Computed values

rigid-ion Morse (force field) run on rock-salt NiO (remark: not the ground state; without LO-TO splitting) finished: highest optical phonon frequency at Γ = 356 cm⁻¹ [experimental value: highest zone-centre phonon = 399 cm⁻¹ (at room temperature, by infrared reflectivity, on a single crystal)]
PBE+D3(BJ) run on Bi5SbTe6 (P3m1) finished: a-axis length = 4.396 angstrom, c-axis lattice parameter = 23.71 angstrom, ρ = 8.088 g/cm3, avg. NN distance rNN = 3.081 angstrom
revPBE+D3(BJ)-ATM run on ScSbO4 (I-4) finished: lowest zone-center optical phonon frequency (negative if imaginary) = 85.91 cm⁻¹
Tersoff (force field) run on SiGe (P3m1), at 3 GPa finished: lowest zone-center optical phonon frequency (negative if imaginary) = 104.4 cm⁻¹
PET-OMat-S (machine-learned potential) run on ZrAl8 (I4/mmm) finished: volume = 17.1 Å3/atom
non-SCC DFTB (tight binding) run on SiO2 (Cc), -1.2% strain applied along the [010] axis finished: volume = 14.1 Å3/atom [experimental value: unstrained SiO2 (Cc): volume = 14.74 Å³/atom (diffraction)]
r2SCAN+D4 run on wurtzite SiC, initialized in the wurtzite phase finished: formation energy per atom = -0.37 eV atom⁻¹ [experimental value: SiC (3C, F-43m): formation enthalpy = -62.7 kJ/mol (298 K)]
GGA-PBE run on rutile VO2 (P42/mnm), -2.4% uniaxial strain along [001] finished: mean strain normal to the load axis = 0.720 %
HSEsol run on SnGe2Se3 (Cm) finished: calculated direct gap Eg,dir = 0.406 eV
LDA run on cubic double perovskite ScPb2TaO6 finished: harmonic average of the effective mass of holes over crystal directions = 0.436 m_e
r2SCAN+D3(BJ)-ATM run on ordered Sn0.5Si0.5O2 (P-421m) finished: C33 = 599.6 GPa, C44 = 139.0 GPa
GGA-PBE run on Ti3WGe3Si5 (P2) finished: formation energy per atom = -0.39 eV atom⁻¹
RPBE run on Cs2Pt3S2Se2 (Fmm2) (remark: doubtful) finished: electron effective mass = 1.05 m_e
GGA-PBEsol run on ordered SrGa1.5Al2.5 (P2), under an applied pressure of 4 GPa finished: longest Sr bond length in the first coordination shell = 3.515 angstrom, relative volume change = -5.903 %
GGA-PBE run on theta-Al2O3, biaxially strained by +1.5% in the (001) plane (remark: doubtful) finished: energy relative to the unstrained structure = 5.069 meV atom⁻¹
r²SCAN run on TiMoN2 (Cc) finished: volume = 9.9 Å3/atom
B3PW91 run on Al4P2AsSb (P-42m), -3.6% strain along the [110] axis, no transverse cell relaxation finished: calculated band-gap energy = 1.38 eV
HSE06 run on CsRbSn2I6 (P4/mmm) finished: calculated direct gap Eg,dir = 1.000 eV [experimental value: Cs0.5Rb0.5SnI3 (alloy, Pnma): band gap = 1.5 eV (film, photoluminescence peak)]
RPBE run on PtPd2NiGe4 (Pm) finished: density of electronic states g(E) within roughly 0.2 eV on either side of the Fermi level = 0.331 states/eV per atom
GGA-PBE run on BiIn2SbTe6, freestanding sheet, uniaxial strain of -1% parallel to the shortest primitive vector (remark: doubtful) finished: electron affinity (EA) = 5.01 eV
GGA-PBEsol run on TiSnSe4 (Cmmm) finished: density of electronic states g(E) within roughly 0.2 eV on either side of the Fermi level = 0.314 states/eV per atom
rSCAN run on Ti4Co7Ge3Si3 (R3m), biaxially strained by -3% in the (0001) plane (remark: doubtful: the average over energy may be far from the value at the Fermi level itself, and can even change the other way) finished: density of electronic states g(E) within roughly 0.4 eV on either side of the Fermi level = 0.701 states/eV per atom
LDA run on ordered W0.25Mo0.75Te2 (Imm2), +2.4% strain applied along the [010] axis finished: calculated direct gap Eg,dir = 0.937 eV
r²SCAN run on CoFe (Pm-3m) finished: density of electronic states g(E) within roughly 0.2 eV on either side of the Fermi level = 0.396 states/eV per atom, spin polarization around the Fermi energy = -32.27 %, maximum atom-resolved spin moment = 2.995 μ_B [experimental value: ordered moment = 3 μB (CuZn type, for Fe, ordered state)]